1. SnTiSe4 (Pmc2_1, No. 26): MACE-MPA-0 (machine-learned potential) (remark: doubtful: it includes the strain energy of another functional's geometry) energy measured from that of the P3m1 ordering with an unlike-pair fraction of 0% 7.835 meV per atom
2. delta-MoN (P63mc): PBE+D3(BJ) a-axis lattice constant 5.694 angstrom, lattice parameter c 5.646 angstrom, theoretical density 9.214 g/cm³, mean nearest-neighbour distance 2.139 angstrom, minimum Mo–neighbor distance d_min 2.124 angstrom [measured: a = 5.737, c = 5.619 Å (powder, neutron diffraction); MoN (hexagonal): density = 9.2 g/cm³ (298 K)]
3. GaS (gallium(II) sulfide), ultrathin sheet, in-plane εxx = εyy = +2.4%: HSE06@PBE computed Eg 2.5 eV
4. cubic Sr2NiWO6 (Fm-3m), -0.8% biaxial strain in the (111) plane: MACE-MPA-0 (machine-learned potential) average volume per atom 13 A^3/atom [measured: unstrained Sr2NiWO6 (I4/m): volume = 12.22 Å³/atom (diffraction)]
5. RuTi2Sr3O9 (P4/mmm, No. 123): r2SCAN a-axis lattice constant 3.913 angstrom, lattice parameter c 11.76 angstrom, theoretical density 5.568 g/cm³, mean nearest-neighbour distance 2.110 angstrom
6. CuAu-ordered GaInP2 (P-4m2, No. 115), +1.5% strain along the [110] axis, no transverse cell relaxation: GFN1-xTB (tight binding) (remark: without LO-TO splitting) highest phonon wavenumber at q = 0 (without LO–TO splitting) 328 cm-1 [measured: unstrained GaInP2 (alloy, F-43m): highest zone-centre phonon = 372 cm⁻¹ (infrared transmission)]
7. CoAg (P3m1, No. 156): EAM (force field) average volume per atom 14 A^3/atom
8. demicheleite-(Cl) (bismuth sulfide chloride): PBE+D3(BJ) average volume per atom 25 A^3/atom [measured: volume = 25.79 Å³/atom (diffraction)]
9. RuTiLa2O6 (P4/mmm, No. 123): revPBE D(E) averaged from about 0.2 eV below to about 0.2 eV above EF 0.245 states/eV per atom
10. GeSi11 (C2): LDA computed Eg 0.4 eV
11. VHI (P6_3/mmc, No. 194), under an applied pressure of 8 GPa: PBEsol D(E) averaged from about 0.2 eV below to about 0.2 eV above EF 1.027 states/eV per atom, spin polarization P close to the Fermi level 100 %, largest on-site spin moment 2.662 μB
12. CdS (cadmium sulphide) (P6_3/mmc, No. 194), biaxially strained by +3% in the (11-20) plane: PBEsol+D3 average volume per atom 20 A^3/atom [measured: unstrained CdS (F-43m): volume = 24.81 Å³/atom (diffraction)]
13. CoCuMg14O16 (P4/mmm, No. 123), biaxially strained by -3% in the (001) plane: PBEsol (remark: doubtful: the run may have ended in a false, metastable or unconverged electronic or spin state) D(E) averaged from about 0.4 eV below to about 0.4 eV above EF 0.226 states/eV per atom, spin polarization P close to the Fermi level -33.51 %, largest on-site spin moment 2.249 μB
14. ZnI2O6 (P21), -1.5% biaxial strain in the (001) plane: r2SCAN E_strained − E_unstrained 1.671 meV per atom, average in-plane stress (tensile positive) -0.944 GPa
15. LiAuS (P63/mmc): PET-MAD-S 1.6 (machine-learned potential) lowest q = 0 optical phonon frequency ν_opt (minus sign if imaginary) -46.21 cm-1
16. K2SnGeCl6 (Pm), +1.5% biaxial strain in the (100) plane, other dimensions held: PBEsol+D3(BJ) computed Eg 3.0 eV
17. CdI2-type hafnium disulphide, biaxially strained by -3% in the (0001) plane: PBE+D3(BJ) lowest q = 0 optical phonon frequency ν_opt (minus sign if imaginary) 153.4 cm-1, mean high-frequency relative permittivity 10.35, directionally averaged long-wavelength refractive index 3.218 [measured: unstrained HfS2 (P-3m1): electronic permittivity = 6.2 (in the basal plane), refractive index = 2.49]
18. Sn4S3Se5 (Cm): HSE06@PBE computed Eg 1.3 eV
19. L10 ZnPd, +0.8% [001] uniaxial strain: rVV10 average volume per atom 15 A^3/atom [measured: unstrained ZnPd (P4/mmm): volume = 14.06 Å³/atom (diffraction)]
20. rutile hafnia, biaxially strained by +2% in the (001) plane: HSE06@PBE computed Eg 5.6 eV [measured: unstrained HfO2 (monoclinic, P21/c): band gap = 5.8 eV]
21. TaWS2Se2 (Pm): PBE+D3(BJ) D(E) averaged from about 0.4 eV below to about 0.4 eV above EF 0.348 states/eV per atom
22. Ge3Sn (P3m1, No. 156): r²SCAN+D3(BJ) formation enthalpy 0.1 eV/atom
23. CuPt5Mn6 (Pmmm, No. 47): PBEsol magnetic moment 2.1 μB/atom
24. Hf2AlTiC4 (Pmmm), +1% uniaxial strain along [100]: LDA D(E) averaged from about 0.2 eV below to about 0.2 eV above EF 0.329 states/eV per atom, E_strained − E_unstrained 1.152 meV per atom, tension-positive uniaxial stress 3.607 GPa